Calculated properties

Within vdW-DF-cx, Mg₃Pb₃Pd₂Ru in No. 189 is found to have a N(E) within ~0.2 eV of EF of 0.482 states/eV per atom.
Au2AlGaO4 in R-3m was studied in HSE06, where its mean atomic volume equals 11.6 Å³/atom.
Within r2SCAN+rVV10, Bi₂Cs₂SSc₂ in No. 139 is found to have an E_f of -1.20 eV atom⁻¹.
Ba₅Ga₅Ge in No. 187 was studied in PET-OMAD-S (machine-learned potential) (remark: without LO-TO splitting), where its highest-frequency Γ mode without LO–TO splitting equals 202 cm-1.
AlMnPt in No. 194 was studied in PBEsol+DMFT, where its long-time d-shell moment in the paramagnet (maximum over sites) equals 3.634 Bohr magnetons and its max. instantaneous d moment equals 3.768 Bohr magnetons.
AsGa₂P in No. 156 was studied in HSEsol, where its calculated bandgap energy equals 1.55 eV. Measurements on AsGa2P (alloy, F-43m) find a band gap of 2.0 eV (300 K).
Br₄Cd₂I₄PbSn in No. 2 (+2.25% equibiaxial strain in (100)) was studied in B3LYP, where its calculated Eg (direct) equals 3.547 eV.
Fe₆Ge₄SiSn in No. 191 was studied in PBEsol+DMFT, where its long-time d-shell moment in the paramagnet (maximum over sites) equals 1.009 Bohr magnetons, its max. instantaneous d moment equals 1.922 Bohr magnetons and its quasiparticle mass enhancement equals 2.514.
Cs2LiCrH6 in P-3m1 was studied in PBEsol, where its single-crystal elastic constant C44 equals 5.52 GPa, its maximum atom-resolved spin moment equals 2.856 Bohr magnetons, its magnetocrystalline anisotropy K per atom (K > 0 for an easy axis) equals -0.004 meV/atom, its magnetocrystalline anisotropy energy density (positive for an easy axis) equals -0.040 MJ/m³, its orbital moment of the most magnetic element equals -0.023 Bohr magnetons and its νH equals 0.257.
TaPt in Pm-3m was studied in r2SCAN+rVV10, where its reflectivity at 589 nm equals 83.23 %, its refractive index at 589 nm equals 0.653, its 589 nm extinction coefficient equals 3.585, its refractive index at 193 nm equals 2.379 and its 193 nm extinction coefficient equals 2.754.
Within SCAN, Br₄GeLi₂ in No. 139 is found to have an orientationally averaged effective hole mass (harmonic average) of 0.145 m_e.
CoIr₂MoSi₃Ta₂ in No. 38 was studied in PBEsol, where its mean atomic volume equals 13.9 Å³/atom.
Within PBEsol, β-CuCNS in R3m (-2% biaxial strain in the (10-10) plane) is found to have a mean atomic volume of 16.3 Å³/atom. Measurements on unstrained CuCNS (Pbca) find a volume of 16.53 Å³/atom (diffraction).
Within SCAN, HgMgSeTe in No. 31 is found to have an orientationally averaged effective hole mass (harmonic average) of 0.368 m_e.
Al₄As₄Ga₃In₃P₆ in No. 8 was studied in PBEsol, where its E_f equals -0.35 eV atom⁻¹.
Within BEEF-vdW, As₂Ta₃ in No. 83 (lattice parameters set to V₃As₂ values) is found to have a N(E) within ~0.4 eV of EF of 0.422 states/eV per atom.